At the MEAM (force field) level, Fe2Co3Ni3 (Pmmm) (+1.5% biaxial strain in the (001) plane) shows an energy relative to the unstrained cell of 4.274 meV/atom and a mean in-plane stress, positive in tension of 3.950 GPa. According to LDA (VWN), a freestanding sheet of tungsten disulfide has a computed band gap of 1.78 eV. At the GGA-PBEsol level, the tin silicide SnSi₃ (R3m) (remark: without LO-TO splitting) shows a highest zone-center phonon of 465 cm-1. According to GGA-PBEsol, Ag₂HgSiTe₄ (I-42m) has an elastic constant C44 of 21.50 GPa, a Poisson's ratio (Hill average) of 0.362, a longitudinal speed of sound in a polycrystal of 3.242 km/s, a transverse speed of sound in a polycrystal of 1.506 km/s and an elastic Debye temperature of 161.4 K. According to GGA-PBEsol, HfSeN₂S (I-4m2) has a lattice constant a of 3.605 Å, a lattice constant c of 11.85 Å, a density of 6.851 g/cm³ and a mean distance to the nearest neighbour of 2.101 Å. At the GGA-PBE level, Pd5In3 (Pbam) (+0.5% biaxial strain in the (010) plane) shows a density of states within about 0.4 eV of the Fermi level of 0.348 states/eV per atom, an energy relative to the unstrained cell of 0.568 meV/atom and a mean in-plane stress, positive in tension of 0.912 GPa. At the GGA-PBE level, In₂AlGaPAs₃ (R3m) shows a volume of 25.8 Å³/atom. According to PBE+D3(BJ), hexagonal gallium(II) sulfide has a volume of 21.6 Å³/atom. As measured, it has a volume of 21.57 Å³/atom (diffraction). According to GGA-PBEsol, 3C-SiC (F-43m) (+1% uniaxial strain along [110]) has a density of 3.193 g/cm³, a mean distance to the nearest neighbour of 1.888 Å, a shortest distance from C to its first shell of neighbours of 1.888 Å, a longest distance from C to its first shell of neighbours of 1.895 Å and a mean transverse strain of -0.157 %. When unstrained SiC (3C, F-43m) is measured, the density is 3.2 g/cm³ (300 K). At the r²SCAN level, CoPd (R-3m) shows a magnetic moment of 1.11 μB/atom. When CoPd (phase not stated) is measured, the saturation moment per atom is 1.16 μB. According to WC, LaNbO4 (P-4m2) has a hole mass (harmonic mean over directions) of 6.156 m_e. According to GFN1-xTB (tight binding), AlB₃P₄ (P-43m) has a volume of 14.3 Å³/atom. At the PBE+D3(BJ) level, the tungsten molybdenum sulfide WMoS₄ (Pm) (ε_biax = -1.2% in the (001) plane) shows a volume of 17.4 Å³/atom. According to HSE06@PBE, the rubidium potassium cadmium fluoride RbKCd₂F₆ (Fm-3m) has a computed smallest direct gap of 5.035 eV. According to PET-OMat-S (machine-learned potential), PdPtP (P-62m) has a lowest optical phonon at the zone centre (negative if imaginary) of -64.87 cm⁻¹. At the LDA level, the Pt-Cu compound PtCu (P4mm) (uniaxial [100] strain of -1.5%) shows a lattice constant c of 10.63 Å, a density of 16.62 g/cm³, a mean distance to the nearest neighbour of 2.551 Å, a shortest distance from Cu to its first shell of neighbours of 2.449 Å, a longest distance from Cu to its first shell of neighbours of 2.718 Å and a mean transverse strain of 0.636 %. Experimentally, unstrained PtCu (hongshiite, R-3m) has a density of 15.75 g/cm³. At the GGA-PBEsol level, bismuth tantalate (I4₁/a) shows a formation energy of -2.26 eV/atom. At the GFN1-xTB (tight binding) level, the indium gallium arsenide InGa₅As₆ (P3m1) (remark: without LO-TO splitting) shows a highest zone-center phonon of 257 cm-1. At the PBE+D3(BJ) level, the tantalum vanadium selenide TaVSe₅ (Pm) (ε_biax = -1% in the (001) plane) shows a volume of 27.0 Å³/atom. At the GW (G₀W₀@PBE) level, germanium disulfide (P4₂/nmc) shows a computed smallest direct gap of 2.373 eV. According to WC, Au2SrSnO4 (P-3m1) (remark: doubtful) has a density of states within about 0.2 eV of the Fermi level of 0.715 states/eV per atom. At the PW91 level, Si₃GeC₂ (Cc) (ε_biax = -1.2% in the (001) plane) shows a computed smallest direct gap of 0.161 eV. According to GGA-PBE, InAl3Sb4 (Pmm2) (-2.25% biaxial strain in the (100) plane) has a computed band gap of 0.66 eV. At the RPBE level, Sc₂Ge₂Se₅ (P-3m1) (remark: doubtful: it includes the strain energy of another functional's geometry) shows a formation energy of -0.91 eV/atom.